Calculated properties

Compound, Space group, System, lab value, Method, Result
zinc aluminate spinel, -, +3.6% biaxial strain in the (111) plane, -, PBEsol+D3(BJ), calculated smallest direct gap 3.258 eV
BaCa₂CdSi₂O₈, "P3̄m1, no. 164", on the lattice of BaCa2MgSi2O8, -, HSE, calculated smallest direct gap 6.354 eV
SrPbO₃ (strontium plumbate), "I4/mcm, no. 140", -, SrPbO3 (Pnma): band gap 1.76 eV (optical), HSE, calculated smallest direct gap 0.861 eV; harmonic mean of the directional hole effective masses 0.535 m_e
SnO₂ (tin dioxide), "Fd3̄m, no. 227", +4.5% shear strain between [110] and [001], "unstrained SnO2 (tetragonal, P42/mnm): band gap 3.6 eV", LDA, calculated smallest direct gap 1.736 eV
C₆I₂N₄S₂, "P2₁/c, no. 14", at 6 GPa, -, HSE06+D3(BJ), calculated smallest direct gap 0.994 eV
HgSb2SeSCl2, Cm, -2% biaxial strain in the (100) plane, -, DD-RSH-CAM, calculated smallest direct gap 2.061 eV
C₆H₁₂S₂, "P1̄, no. 2", -, -, r2SCAN+D3(BJ), calculated smallest direct gap 2.495 eV
NaLiZnO₂, "P3m1, no. 156", -2.4% uniaxial strain along [0001], -, TASK, calculated smallest direct gap 3.431 eV